Calculated properties

With MACE-MPA-0 (machine-learned potential), we obtain for CaO (Pm$\bar{3}$m) (at 4 GPa) a volume of 12 Å³ per atom. In experiments on CaO (Fm-3m) at ambient pressure, the volume is 13.95 Å³/atom (298 K, diffraction). With MACE-MPA-0+D3(BJ) (machine-learned potential), we obtain for LiHg2InS4 (Pmn21) (remark: without LO-TO splitting) a highest zone-center phonon frequency of 405 cm⁻¹. With r2SCAN, we obtain for PtCoCu$_{2}$Al$_{6}$ (P3m1) a volume of 15 Å³ per atom. Calculations on TaNbMn$_{2}$Ni$_{4}$ (P4/mmm) with optB86b-vdW yield a net magnetic moment of 0.6 μB per atom. With PET-OMat-S (machine-learned potential), we obtain for CoAg$_{2}$AuIn$_{2}$ (P3m1) (remark: without LO-TO splitting) a highest zone-center phonon frequency of 158 cm⁻¹. With r2SCAN, we obtain for Zn2SbNi3O8 (R-3m) (remark: not the ground state) an elastic constant C13 of 117.7 GPa, an elastic constant C33 of 318.3 GPa, an elastic constant C44 of 69.02 GPa, a largest spin moment on one atom of 1.447 μB, a Poisson's ratio (Hill average) of 0.328 and a longitudinal speed of sound in a polycrystal of 6.609 km/s. Calculations on MgB$_{2}$GeO$_{6}$ (R$\bar{3}$) (+4.5% shear strain between [1-100] and [0001]) with HSE06 yield a computed smallest direct gap of 6.776 eV, a hole mass (harmonic mean over directions) of 1.495 m_e, an energy relative to the unstrained cell of 3.998 meV/atom and a shear stress of 3.260 GPa. Calculations on MgHg3S2Se2 (R3m) (on the lattice of MgCd3S2Se2) with PBEsol yield an elastic constant C44 of 12.31 GPa, a Poisson's ratio (Hill average) of 0.390, a longitudinal speed of sound in a polycrystal of 3.390 km/s, a transverse speed of sound in a polycrystal of 1.439 km/s and an elastic Debye temperature of 163.7 K. Calculations on Ag$_{4}$Pt$_{4}$Bi (I4/mmm) with HSE06 yield a volume of 17 Å³ per atom. Calculations on Cd$_{3}$MgS$_{2}$Te$_{2}$ (R3m) with MS0 yield a mean electron effective mass of 0.14 electron masses. With vdW-DF-cx, we obtain for Mo$_{2}$VS$_{3}$Se$_{3}$ (Cm) a density of states within about 0.2 eV of the Fermi level of 0.414 states/eV per atom. Calculations on Mg$_{2}$ZnSb$_{2}$ (Ibam) with vdW-DF2 (remark: doubtful: it includes the strain energy of another functional's geometry) yield a formation energy of -0.2 eV per atom. With HSE06+D3(BJ), we obtain for C$_{5}$H$_{8}$BrIN$_{2}$OTe (P$\bar{1}$) (remark: doubtful) a mean electron effective mass of 4.26 electron masses. Calculations on MnB$_{4}$ (Immm) (spins parallel) with r²SCAN+rVV10 yield a net magnetic moment of 0.1 μB per atom. Calculations on RhNi$_{5}$Cu$_{4}$ (P4/mmm) with SOGGA yield a computed band gap of 0.0 eV. With optB88-vdW, we obtain for Sn$_{7}$Ge$_{4}$Si (P3m1) a computed band gap of 0.0 eV.